tetragonal barium titanate (P4mm, #99), (100) in-plane biaxial strain of -1%; r2SCAN (remark: without LO-TO splitting); highest optical phonon frequency at Γ: 542 cm⁻¹ [experiment: unstrained BaTiO3 (P4mm): highest zone-centre phonon = 515 cm⁻¹ (single crystal, Raman)]
GaIn2O6Sc (R3, #146); AM05 (remark: doubtful: it includes the strain energy of another functional's geometry); ΔEf: -2.08 eV atom⁻¹